r2SCAN+rVV10 run on SnSi5C6 [P3m1, trigonal], neutral vacant carbon site (VC) (site 4 of 6), 48-atom supercell finished: calculated gap between filled and empty levels = 0.071 eV
HSE06 run on 4H-germanium(0001) surface, H-passivated thin film, t = 20.0 Å finished: calculated band gap = 0.6 eV
GFN1-xTB (tight binding) run on AlSi5Ge6 [Cm], middle pair finished: interaction energy of the pair (negative for attraction) = 0.198 eV
PET-OMat-S (machine-learned potential) run on pyrite palladium diselenide(010) surface, film 12.5 angstroms in thickness finished: surface energy = 0.2 J/m2
PBE+D3(BJ) run on Td-tungsten telluride, 2D sheet, 2-layer finished: work function = 4.4 eV; vs measured: WTe2 (Pmn21): work function 4.9 eV ((001) face, laser ARPES)
PBE+D3(BJ) run on Na2Li2B2O5 [P1, triclinic] (remark: doubtful: it includes the strain energy of another functional's geometry) finished: energy of mixing from Na4B2O5 and Li4B2O5 in the C2/c structure = 13.51 meV/atom
rev-vdW-DF2 run on ordered Mn2RuSi0.5Ge0.5 [P-4m2, tetragonal] (remark: doubtful: the average over energy may be far from the value at the Fermi level itself, and can even change the other way) finished: spin polarisation near the Fermi level = 70.82 %
PBEsol run on ordered ZrSn0.5Ge0.5O4 [I-42m, tetragonal] finished: volume = 11 Å³/atom
PBE+D3(BJ) run on CuSnO2 [P4mm, tetragonal], 2D sheet, 3-layer finished: mean distance to the nearest neighbour = 2.024 Å, height between the outermost atoms = 10.24 Å, mean spacing of the layers = 4.343 Å
PBE run on iron(II) chloride (FeCl2) [R-3m, rhombohedral], 2D sheet, 2-layer finished: density of states within about 0.2 eV of the Fermi level = 0.847 states/eV per atom, spin polarisation near the Fermi level = -100 %, largest spin moment on one atom = 3.409 μB
HSE06+D3(BJ) run on theta-aluminum oxide(100) surface, film 11.6 angstroms in thickness finished: calculated smallest direct gap = 6.107 eV; vs measured: bulk Al2O3 (R-3c): band gap 8.8 eV
vdW-DF-C09 run on TiNbO4(010) surface [Cmmm, orthorhombic], film 3.4 angstroms in thickness finished: density of states within about 0.2 eV of the Fermi level = 0.480 states/eV per atom